crystal & symmetry & system & functional & remark & result & measured \\
\hline
TiSiC$_2$ & P3m1 & - & DFT-PBEsol & - & second-order elastic constant C$_{33}$ 331.5 GPa; second-order elastic constant C$_{44}$ 42.78 GPa; directional harmonic mean hole mass ⟨1/m$_h$*⟩⁻¹ 1.621 mₑ & - \\
palladium(II) selenide (PdSe) & P4$_2$/m & - & DFT-PBEsol & - & second-order elastic constant C$_{33}$ 168.4 GPa; second-order elastic constant C$_{44}$ 14.55 GPa & - \\
HfTiC$_2$ & P4/mmm & - & DFT-PBEsol & - & second-order elastic constant C$_{33}$ 549.9 GPa; second-order elastic constant C$_{44}$ 172.8 GPa; ν$_H$ 0.204; polycrystalline longitudinal sound velocity 7.375 km/s; isotropic aggregate V$_S$ 4.497 km/s; θ$_D$ from elastic constants 661.4 K & - \\
Mg2ZrSnO6 & P4/mmm & - & DFT-PBE & - & second-order elastic constant C$_{33}$ 301.4 GPa; second-order elastic constant C$_{44}$ 48.66 GPa & - \\
sulfur (S) & P3$_1$21 & - & DFT-PBE & doubtful: it relaxed to a cell whose proportions differ from the given one's by over 8% & second-order elastic constant C$_{33}$ 93.57 GPa; second-order elastic constant C$_{44}$ 0.99 GPa; ν$_H$ 0.255 & S (amorphous, glassy): Poisson's ratio = 0.379 (273 K) \\
beryllium selenate (BeSeO$_4$) & I$\bar{4}$ & - & LAK & - & second-order elastic constant C$_{33}$ 82.69 GPa; second-order elastic constant C$_{44}$ 36.01 GPa; ν$_H$ 0.179; polycrystalline longitudinal sound velocity 4.781 km/s; isotropic aggregate V$_S$ 2.988 km/s; θ$_D$ from elastic constants 418.3 K & - \\
indium oxide (In$_2$O$_3$) & P$\bar{3}$m1 & - & vdW-DF-C09 & - & second-order elastic constant C$_{33}$ 148.9 GPa; second-order elastic constant C$_{44}$ 69.92 GPa & - \\
HfNbB4 & P6/mmm & - & DFT (r2SCAN) & - & second-order elastic constant C$_{33}$ 466.7 GPa; second-order elastic constant C$_{44}$ 255.2 GPa; ν$_H$ 0.167; polycrystalline longitudinal sound velocity 8.041 km/s; isotropic aggregate V$_S$ 5.083 km/s; θ$_D$ from elastic constants 785.1 K & - \\
WS3 & P6/mmm & - & DFT-PBEsol & - & second-order elastic constant C$_{33}$ 216.7 GPa; second-order elastic constant C$_{44}$ 18.22 GPa; ν$_H$ 0.275; polycrystalline longitudinal sound velocity 5.604 km/s; isotropic aggregate V$_S$ 3.124 km/s; θ$_D$ from elastic constants 344.1 K & - \\
Bi$_2$Sb$_2$S$_3$Te$_3$ & R3m & - & PBE+D3(BJ) & - & second-order elastic constant C$_{33}$ 45.76 GPa; second-order elastic constant C$_{44}$ 25.92 GPa; ν$_H$ 0.249 & - \\
ScSbSe$_2$Te & R3m & - & DFT (LDA) & - & second-order elastic constant C$_{33}$ 70.19 GPa; second-order elastic constant C$_{44}$ 27.15 GPa; ν$_H$ 0.243 & - \\
Cs4WTeO6 & P3 & - & DFT (LDA) & - & second-order elastic constant C$_{33}$ 36.92 GPa; second-order elastic constant C$_{44}$ 3.10 GPa; ν$_H$ 0.404; polycrystalline longitudinal sound velocity 2.551 km/s; isotropic aggregate V$_S$ 1.025 km/s; θ$_D$ from elastic constants 118.2 K & - \\
ScAlN$_2$ & R$\bar{3}$m & - & DFT (LDA) & - & second-order elastic constant C$_{33}$ 535.9 GPa; second-order elastic constant C$_{44}$ 151.3 GPa; ν$_H$ 0.219; polycrystalline longitudinal sound velocity 10.33 km/s; isotropic aggregate V$_S$ 6.197 km/s; θ$_D$ from elastic constants 964.2 K & - \\
rutile SnO2 & P42/mnm & - & DFT (r2SCAN) & - & second-order elastic constant C$_{33}$ 451.7 GPa; second-order elastic constant C$_{44}$ 101.0 GPa; ν$_H$ 0.299 & C33 = 449.6 GPa (single crystal), C44 = 103 GPa (single crystal, ultrasonic pulse superposition), Poisson's ratio = 0.29 (single crystal, Voigt-Reuss-Hill average of ultrasonic elastic constants) \\
sodium scandium tetrafluoride (NaScF$_4$) & R$\bar{3}$m & - & DFT-PBEsol & - & second-order elastic constant C$_{33}$ 85.59 GPa; second-order elastic constant C$_{44}$ 36.27 GPa; ν$_H$ 0.281; polycrystalline longitudinal sound velocity 5.800 km/s; isotropic aggregate V$_S$ 3.199 km/s; θ$_D$ from elastic constants 461.8 K & - \\
CsSr$_2$AsCl$_2$ & P$\bar{6}$m2 & - & DFT-PBEsol & - & second-order elastic constant C$_{33}$ 51.60 GPa; second-order elastic constant C$_{44}$ 11.66 GPa; ν$_H$ 0.285; polycrystalline longitudinal sound velocity 3.392 km/s; isotropic aggregate V$_S$ 1.861 km/s; θ$_D$ from elastic constants 192.2 K & - \\
WTiS$_2$Se$_2$ & P3m1 & - & GFN1-xTB (tight binding) & doubtful: it relaxed to a cell whose proportions differ from the given one's by over 8% & second-order elastic constant C$_{33}$ 86.15 GPa; second-order elastic constant C$_{44}$ 3.57 GPa; ν$_H$ 0.336 & - \\
w-aluminum nitride & - & same cell size and shape as GaN & DFT-PBEsol & - & second-order elastic constant C$_{33}$ 307.5 GPa; second-order elastic constant C$_{44}$ 103.0 GPa; ν$_H$ 0.184; polycrystalline longitudinal sound velocity 9.982 km/s; isotropic aggregate V$_S$ 6.214 km/s; θ$_D$ from elastic constants 907.0 K & unstrained AlN (P63mc): Poisson's ratio = 0.238 (ceramic, hot pressed, 1% porosity); unstrained AlN (wurtzite, P63mc): C33 = 390 GPa (300 K), C44 = 125 GPa (298 K), longitudinal speed of sound = 10127 m/s, transverse speed of sound = 6333 m/s, Debye temperature = 1150 K \\
Zr2SSe3 & P3m1 & - & GFN1-xTB (tight binding) & doubtful: it relaxed to a cell whose proportions differ from the given one's by over 8% & second-order elastic constant C$_{33}$ 67.49 GPa; second-order elastic constant C$_{44}$ 4.98 GPa; ν$_H$ 0.357 & - \\
KC & I41/acd & - & DFT-PBEsol & - & second-order elastic constant C$_{33}$ 37.45 GPa; second-order elastic constant C$_{44}$ 6.73 GPa; ν$_H$ 0.318; polycrystalline longitudinal sound velocity 4.417 km/s; isotropic aggregate V$_S$ 2.283 km/s; θ$_D$ from elastic constants 258.0 K & - \\
indium phosphide (InP) & R$\bar{3}$m & - & PBE+D3(BJ) & - & second-order elastic constant C$_{33}$ 140.1 GPa; second-order elastic constant C$_{44}$ 24.84 GPa & - \\
CsLiS & P6$_3$/mmc & - & DFT-PBEsol & - & second-order elastic constant C$_{33}$ 51.00 GPa; second-order elastic constant C$_{44}$ 16.09 GPa; ν$_H$ 0.231; polycrystalline longitudinal sound velocity 3.740 km/s; isotropic aggregate V$_S$ 2.212 km/s; θ$_D$ from elastic constants 243.2 K & - \\
ZrO2 & P42/nmc & - & DFT (r2SCAN) & - & second-order elastic constant C$_{33}$ 301.3 GPa; second-order elastic constant C$_{44}$ 27.56 GPa; ν$_H$ 0.334; polycrystalline longitudinal sound velocity 6.867 km/s; isotropic aggregate V$_S$ 3.433 km/s; θ$_D$ from elastic constants 510.9 K & Poisson's ratio = 0.31 (298 K, partially stabilised with 3 mol% Y2O3); ZrO2 (phase not stated): longitudinal speed of sound = 7020 m/s (ceramic, sample density 5.70 g/cm3), transverse speed of sound = 3660 m/s (ceramic, sample density 5.70 g/cm3) \\
InGa2P3 & P63mc & - & DFT-PBEsol & - & second-order elastic constant C$_{33}$ 169.5 GPa; second-order elastic constant C$_{44}$ 34.85 GPa; ν$_H$ 0.264; Vickers hardness H$_V$ from an empirical formula 6.468 GPa; polycrystalline longitudinal sound velocity 5.506 km/s; isotropic aggregate V$_S$ 3.118 km/s & - \\
BaCdF$_4$ & R$\bar{3}$m & - & DFT-PBEsol & - & second-order elastic constant C$_{33}$ 120.7 GPa; second-order elastic constant C$_{44}$ 30.17 GPa; ν$_H$ 0.413; polycrystalline longitudinal sound velocity 4.222 km/s; isotropic aggregate V$_S$ 1.627 km/s; θ$_D$ from elastic constants 216.9 K & - \\
hexagonal diamond Si & P63/mmc & - & DFT-PBE & - & second-order elastic constant C$_{33}$ 207.6 GPa; second-order elastic constant C$_{44}$ 51.38 GPa & - \\
HfO2 & P42/nmc & - & DFT (r2SCAN) & - & second-order elastic constant C$_{33}$ 318.1 GPa; second-order elastic constant C$_{44}$ 18.09 GPa; ν$_H$ 0.356 & HfO2 (phase not stated): Poisson's ratio = 0.2 \\
BaLi2Se2 & I4/mmm & - & DFT-PBE & - & second-order elastic constant C$_{33}$ 67.26 GPa; second-order elastic constant C$_{44}$ 16.65 GPa; ν$_H$ 0.259; polycrystalline longitudinal sound velocity 3.871 km/s; isotropic aggregate V$_S$ 2.207 km/s; θ$_D$ from elastic constants 255.7 K & - \\
V2O3 & R-3m & - & DFT-PBEsol & - & second-order elastic constant C$_{33}$ 40.11 GPa; second-order elastic constant C$_{44}$ 20.67 GPa; ν$_H$ 0.365; polycrystalline longitudinal sound velocity 6.489 km/s; isotropic aggregate V$_S$ 2.987 km/s; θ$_D$ from elastic constants 381.5 K & V2O3 (phase not stated): Debye temperature = 610 K (150 to 273 K, calorimetric); V2O3 (α-Al2O3 type (trigonal), R-3c): Poisson's ratio = 0.294 (single crystal, 298 K, Hill average, ultrasonic pulse), longitudinal speed of sound = 7.517 km/s (single crystal, 273 K, Hill average, ultrasonic pulse), transverse speed of sound = 4.058 km/s (single crystal, 273 K, Hill average, ultrasonic pulse) \\
BAlN$_2$ & P$\bar{4}$m2 & - & DFT-PBEsol & - & second-order elastic constant C$_{33}$ 516.2 GPa; second-order elastic constant C$_{44}$ 212.9 GPa; ν$_H$ 0.228; Vickers hardness H$_V$ from an empirical formula 26.94 GPa; polycrystalline longitudinal sound velocity 12.23 km/s; isotropic aggregate V$_S$ 7.256 km/s & - \\
Rb$_2$IBr & P4/mmm & - & PBE+D3 & - & second-order elastic constant C$_{33}$ 29.20 GPa; second-order elastic constant C$_{44}$ 4.45 GPa & - \\
2H-CuInO2 & P63/mmc & - & DFT-PBE & - & second-order elastic constant C$_{33}$ 303.3 GPa; second-order elastic constant C$_{44}$ 18.71 GPa; ν$_H$ 0.363; polycrystalline longitudinal sound velocity 5.236 km/s; isotropic aggregate V$_S$ 2.430 km/s; θ$_D$ from elastic constants 336.2 K & - \\